DFT results

1. L12 Ni3Mn(1 1 1) slab, 8.1 Å film: DFT (PBE) magnetization M 1.3 Bohr magnetons per atom
2. tungsten titanium silicide (WTiSi2) (P-6m2, No. 187), Hf atom occupying a W lattice site (Hf_W), 1 in 9: DFT (PBE) length of lattice vector a 2.966 Å, length of lattice vector c 7.963 Å, avg. dopant–NN distance (6 neighbors) 2.688 Å, atomic volume change ΔΩ/Ω_0 1.138 %
3. Ca2NCl(11-20) slab (R-3m, No. 166), 10.9 Å film: DFT (PBEsol) ⟨d_NN⟩ 2.426 Å, distance between the top and bottom atomic planes of the slab 9.322 Å, shortest nearest-neighbor distance 2.219 Å
4. MoWS2Se2 (P3m1, No. 156), neutral Se on the Mo site (Se_Mo), under -1.5% of biaxial strain in the (0001) plane, 24-atom cell: DFT (r2SCAN) calculated largest spacing between adjacent energy levels near the Fermi level 0.331 eV, calculated ε(lowest unoccupied) − ε(highest occupied) 0.119 eV; vs measured: MoWS2Se2 (alloy, P63/mmc): optical gap 1.74 eV (nanostructure, UV-Vis absorbance)
5. silver rhenium oxide (AgReO4) (I4_1/a, No. 88), (0 0 1) facet, 11.6 Å film: DFT (PBE) E_surf 0.2 J/m^2
6. Cd5S3SeTe (Cm, No. 8), neutral Cd vacancy defect (Vac_Cd) (site 4 of 5), 30-atom cell, from the pure elements: r2SCAN+SOC (remark: doubtful: it includes the strain energy of another functional's geometry) formation energy E_f 3.8 eV
7. C14 Laves phase Re2Zr, neutral Re vacancy defect (Vac_Re) (site 2 of 2), 36-atom cell: DFT (PBE) average nearest-neighbor outward relaxation at the defect site -0.074 Å, greatest distance moved by any host atom 0.074 Å
8. HfZr3Au6In6 intermetallic (I-42m, No. 121): DFT (PBE) volume 20 Å³ per atom
9. cadmium zinc telluride (Cd2ZnTe3) (Cm, No. 8), In atom occupying a Zn lattice site (In_Zn), 1 in 5: DFT (PBEsol) calculated largest spacing between adjacent energy levels near the Fermi level 0.578 eV, calculated ε(lowest unoccupied) − ε(highest occupied) 0.000 eV
10. NbRu2Al intermetallic (Fm-3m, No. 225), neutral Ru on the Al site (Ru_Al), 32-atom cell, from the pure elements: PET-OMAD-S (machine-learned potential) formation energy E_f 3.4 eV
11. GaCuSeTe(0 1 0) slab (Cc, No. 9), 8.3 Å film: DFT (PBE) ⟨d_NN⟩ 2.451 Å, distance between the top and bottom atomic planes of the slab 6.864 Å, shortest nearest-neighbor distance 2.356 Å
12. BN (P-6m2, No. 187), sheet, 2 layers: DFT (LDA) calculated bandgap 4.3 eV; vs measured: BN (P-6m2): optical gap 5.83 eV (film, 1 layer, UV-vis absorption)
13. zirconium tin sulfide (ZrSnS4) (I-4m2, No. 119): MS2 calculated bandgap 1.3 eV
14. Fe3Co2 intermetallic, (0001) film, about 8 Å thick ({111} on the underlying cubic axes), with Pd for the outermost Co: DFT (PBE) E_vac − E_F 4.4 eV
15. HfZrS4 (P21/m), sheet, 2 layers: PBE+D3(BJ) cleavage energy E_cl 0.4 J/m^2
16. β-GaNi, In atom occupying a Ga lattice site (In_Ga), 1 in 16: revTPSS electronic DOS in a window of about ±0.4 eV centered on the Fermi energy 0.439 states/eV per atom
17. PtPI (P3m1, No. 156), sheet, 1 layer: PW91 (remark: doubtful: it includes the strain energy of another functional's geometry) E_f -0.1 eV atom⁻¹
18. SnZrGeSi3N8 (Pm, No. 6): DFT (PBE) mean bond length at the Sn site for 4-fold coordination 2.023 Å, mean bond length at the Zr site for 4-fold coordination 2.026 Å
19. ThCr2B6 (Immm): DFT (PBEsol) E_f -0.6 eV atom⁻¹
20. LiBeIrCu intermetallic (F-43m, No. 216), (1 1 0) facet, 9.8 Å film: DFT (PBEsol) E_surf 1.5 J/m^2
21. ZrWSeTe3 (P3m1, No. 156), Nb atom occupying a Zr lattice site (Nb_Zr), 1 in 4: rev-vdW-DF2 substitutional energy 1.1 eV
22. scandium indium aluminum nitride (Sc2InAl2N5) (R3m, No. 160), O atom occupying a N lattice site (O_N) (site 1 of 5), 20% O: DFT (PBE) length of lattice vector a 3.090 Å, length of lattice vector c 38.65 Å, avg. dopant–NN distance (6 neighbors) 2.249 Å, atomic volume change ΔΩ/Ω_0 0.401 %
23. RhCo4 (I4/m), (110) surface, 11.9 Å film: RPBE magnetization M 1.6 Bohr magnetons per atom
24. HfZrTiSiO8 (Imm2): MACE-MPA-0 (machine-learned potential) incompressibility 196 GPa
25. niobium vanadium oxide (NbVO5) (Cm, No. 8), Ta atom occupying a Nb lattice site (Ta_Nb), 1 in 4: DFT (r2SCAN) (remark: doubtful) substitutional energy -0.6 eV
26. Ga3InSe3S (P3m1, No. 156), Sn atom occupying a Ga lattice site (Sn_Ga) (next to 1 Ga and 3 S), 1 in 12: PBE+D3(BJ) (remark: doubtful) total magnetization of the cell 0.106 Bohr magnetons, largest atomic spin magnetic moment 0.015 Bohr magnetons
27. α-quartz SiO2(10-10) slab, 10.0 Å film: HSE06+D3(BJ) valence band maximum below the vacuum level 9.2 eV; vs measured: SiO2 (amorphous): ionisation energy 9.4 eV
28. zirconium silver germanide (ZrAgGe) (I4/mmm, No. 139), (0 0 1) facet, 14.3 Å film: DFT (PBE) (remark: doubtful: it includes the strain energy of another functional's geometry) E_surf 1.4 J/m^2
29. SnGe5N8 (R-3m, No. 166): DFT (PBE) length of lattice vector a 5.967 Å, length of lattice vector c 14.76 Å
30. indium gallium antimonide (In4GaSb5) (I-4m2, No. 119), (1 0 0) facet, 9.3 Å film: DFT (PBE) E_surf 0.4 J/m^2
31. Ca2SbCl (P3m1): HSE06@PBE calculated bandgap 1.9 eV
32. Ca2VN3 (C2/c), (001) surface, 11.5 Å film: PBE0 valence band maximum below the vacuum level 5.4 eV